Calculated properties

1. tetragonal Fe$_{2}$Rb$_{2}$CsF$_{7}$ (space group #139): PBE+U lattice constant a 4.352 Å, lattice constant c 22.17 Å
2. h-boron nitride, at 2 GPa: HSE06@PBE calculated band gap 4.54 eV [measured: BN (hexagonal, P63/mmc) at ambient pressure: band gap = 5.9 eV]
3. NbWS4 (space group P-6m2): LAK calculated band gap 0.00 eV
4. trigonal Fe$_{3}$LaBa$_{2}$O$_{9}$ (space group #164), +2% strain along the [11$\bar{2}$0] axis, no transverse cell relaxation: DFT-LDA mean distance to the nearest neighbour 2.078 Å, shortest distance from La to its first shell of neighbours 2.616 Å, longest distance from La to its first shell of neighbours 2.767 Å
5. rhombohedral AlZr$_{5}$SiC$_{3}$ (space group #160): vdW-DF-C09 calculated band gap 0.00 eV
6. tetragonal ordered Ba$_{0.5}$Ca$_{0.5}$TiO$_{3}$ (space group #121), biaxially strained by +1.2% in the (100) plane: HSE03 calculated smallest direct gap 3.244 eV
7. orthorhombic ordered In$_{0.25}$Ga$_{0.75}$As$_{0.5}$Sb$_{0.5}$ (space group #35), under biaxial strain of +2% in the (001) plane, other dimensions fixed: SevenNet-0 (machine-learned potential) energy relative to the unstrained cell 6.423 meV/atom, mean in-plane stress, positive in tension 1.756 GPa
8. Al2TaNbO8 (space group C2/m): MACE-MPA-0 (machine-learned potential) lowest optical phonon at the zone centre (negative if imaginary) -63.84 cm⁻¹
9. CuI2 (space group P4/mmm): DFT-LDA mean Fermi velocity 5.566 10⁵ m/s
10. cubic gallium(III) arsenide, shear strain of +1.5% between the [110] and [001] directions: DFT-LDA (remark: without LO-TO splitting) top optical phonon 275 cm⁻¹ [measured: unstrained GaAs (F-43m): highest zone-centre phonon = 268.2 cm⁻¹ (far-infrared ellipsometry)]
11. rhombohedral lithium metathioborate (space group #160), at 4 GPa: SevenNet-l3i5 (machine-learned potential) volume 14.0 Å³ per atom
12. Bi2Te2S (space group R-3m), +1.2% biaxial strain in the (0001) plane: PBE+D3(BJ) (remark: without LO-TO splitting) top optical phonon 189 cm⁻¹
13. tetragonal strontium hafnate (space group #127), uniaxial [110] strain of -0.75%: DFT (PBEsol) volume 13.4 Å³ per atom
14. RbMg2AsS (space group I-4m2): mBJ+SOC calculated smallest direct gap 2.021 eV
15. α-chromic oxide, uniaxial [11$\bar{2}$0] strain of +1.5%: CHGNet 0.3.0 (machine-learned potential) energy relative to the unstrained cell 1.156 meV/atom, uniaxial stress, positive in tension 2.381 GPa
16. double perovskite WCuBa$_{2}$O$_{6}$: r2SCAN meta-GGA net moment 0.10 μB per atom